At the DFT-HSE06 level, SrZn2Al5 in Immm, orthorhombic shows a theoretical band gap Eg of 0.0 eV. According to PBEsol+DMFT, the Mg2NbIr (1 1 0) surface in F-43m, cubic (4.5 Å film) has a theoretical band gap Eg of 0.0 eV. According to DFT-HSE06, the Li2ZrO3 (1 0 0) surface in Cmmm, orthorhombic (10.5 Å film) has a theoretical band gap Eg of 4.3 eV. When bulk Li2ZrO3 (C2/c) is measured, the smallest direct gap is 5.5 eV (powder, UV-vis diffuse reflectance). According to DFT-HSE06, the FePd5 (0 1 0) surface in Cmmm, orthorhombic (11.4 Å film) has a theoretical band gap Eg of 0.0 eV. According to DFT-HSE06, the Rh2PdZn3 (1 0 1) surface in P4/mmm, tetragonal (11.3 Å film) has a theoretical band gap Eg of 0.0 eV. At the DFT-r2SCAN level, FeCu2Ga3 in P4/mmm shows a theoretical band gap Eg of 0.0 eV. According to DFT-r2SCAN, In8Sn3 in C2/m, monoclinic has a theoretical band gap Eg of 0.0 eV. According to DFT-r2SCAN, YSc2WHf3N8 in C2/m, monoclinic has a theoretical band gap Eg of 0.0 eV. According to WC, CaRu2As2 in I4/mmm, tetragonal has a theoretical band gap Eg of 0.0 eV. According to DFT-HSE06, KP in P212121 has a theoretical band gap Eg of 1.8 eV. At the HSE12s level, the Pt8In (1 0 0) surface in I4/mmm, tetragonal (16.8 Å film) shows a theoretical band gap Eg of 0.0 eV. According to HISS, the (100) surface of In5As2Sb3 in Imm2 (9.0 Å film) has a theoretical band gap Eg of 1.6 eV. Measurements on bulk InAs0.4Sb0.6 (alloy, F-43m) find an optical gap of 0.1 eV (298 K, approximate composition of gap minimum; may be raised by Moss-Burstein shift, optical absorption). According to HSEsol, the (001) surface of Ti2MoC3 in Pnma (9.1 Å film) has a theoretical band gap Eg of 0.0 eV. According to HSE12s, the (11-20) surface of CaAu2AgZn2 in P-3m1 (8.9 Å film) has a theoretical band gap Eg of 0.0 eV. At the DFT-HSE06 level, the Ca2BiF (0 0 1) surface in P2_1/c, monoclinic (3.4 Å film) shows a theoretical band gap Eg of 1.4 eV. According to DFT-HSE06, InGaAl6As6BiSb in Cm has a theoretical band gap Eg of 0.6 eV.